According to HSE06, YAsTe (Pnma) has a calculated least direct gap of 0.60 eV.
According to r2SCAN, Sc3Ga (P63/mmc) has a calculated band gap of 0.0 eV.
According to r2SCAN, the (110) facet of orthorhombic O8 S2 Sm2 Ta3 (Pnnm, #58) has a surface energy of 1.1 J/m².
At the r²SCANh level, Hf2ZrN4 (C2/m) shows an energy of formation of -1.9 eV per atom.
At the r2SCAN level, the (110) facet of monoclinic Lu2 Mo1 O6 (C2/c, #15) shows a surface energy of 0.9 J/m².
At the BEEF-vdW, on RPBE's structures level, the (100) surface of Ni5IrIn3Sn3 (Pmm2) shows an adsorption energy of H by BEEF-vdW of -0.54 eV, an adsorption energy of S by BEEF-vdW of -1.42 eV and an adsorption energy of H less that of S by BEEF-vdW of 0.88 eV.
In the lab, MgSiO3 (enstatite, Pbca) shows a band gap of 8.8 eV (300 K, normal-incidence specular reflectance). At the GW (G₀W₀@r²SCAN) level, ilmenite-type MgSiO$_{3}$ shows a calculated band gap of 9.7 eV.
When K2 Sn1 Te3 (Cmce) is measured, the volume is 36.01 Å³/atom (170 K, diffraction). At the r²SCAN+rVV10 level, orthorhombic K2 Sn1 Te3 (Cmce, #64) shows a volume of 36 Å³ per atom.
At the r2SCAN level, monoclinic Mg6 S5 Se1 (C2/m, #12) shows a bulk modulus of 77 GPa.
At the r2SCAN level, monoclinic ordered Mg$_{1.5}$Cd$_{0.5}$Au$_{3}$ (P2$_{1}$/m, #11) shows a volume of 18 Å³ per atom.
According to HSE06, Gd2HgS4 (I-42d) has a calculated band gap of 2.0 eV.
According to band alignment in G0W0 (on r²SCAN's bands), the (010) surface of In2Te2Se (Cc) has an ionisation energy by G0W0 of 6.24 eV and an electron affinity by G0W0 at the most stable face of 4.33 eV.
At the r2SCAN level, orthorhombic Na2 Se2 Zn1 (Ibam, #72) shows a bulk modulus of 30 GPa.
At the r²SCAN+rVV10 level, BiTeSe3 (P1) shows a net moment of 0.0 μB per atom.
At the r²SCAN+rVV10 level, orthorhombic Bi1 Cl6 Er1 (Amm2, #38) shows a volume of 24 Å³ per atom.
At the the study of a defect (r²SCAN, against HSE06's band edges) level, an interstitial H atom in rhombohedral Bi3 In1 O6 (R-3, #148) shows a defect's formation energy in mid-gap, under the growth that favours it of 0.53 eV.
According to vdW-DF-cx, Tb2PbO (P4/nmm) has an energy of formation of -1.9 eV per atom.
At the r2SCAN level, orthorhombic Hf3 O1 Zn1 (Cmcm, #63) shows an elongation of the equilibrium shape of 1.03, a flatness of the equilibrium shape of 1.16, a share of the equilibrium shape on its main form of face of 25 %, a mean surface energy of the equilibrium shape of 1.833 J/m², a formation energy of a 5 nm particle of -0.994 eV per atom and a sphericity of the equilibrium shape of 0.95.
According to r²SCAN+U, a neutral Ni vacancy in Li2NiSiO4 (Pmn21) (Ni-rich) has a defect formation energy of 4.6 eV.
At the DD-RSH-CAM with spin-orbit coupling level, ilmenite CdTiO$_{3}$ shows a calculated excess of the least direct gap over the band gap by DD-RSH-CAM of 0.08 eV.
According to r²SCAN+rVV10, Ag2CdSnSe2S2 (C2) has a shear modulus of 12 GPa and a Young's modulus of 35 GPa.
According to r2SCAN, eta-carbide-type Zr$_{3}$Zn$_{3}$O has an energy of formation of -1.1 eV per atom.
At the r²SCAN+rVV10 level, orthorhombic Cd1 N4 Ti6 (Cmcm, #63) shows a bulk modulus of 208 GPa.
At the r²SCAN+rVV10 level, the (110) facet of tetragonal ordered ZnTe$_{0.25}$Se$_{0.75}$ (I-42m, #121) (against: water) shows a semilocal ionisation energy of 5.78 eV and a semilocal electron affinity of 4.04 eV.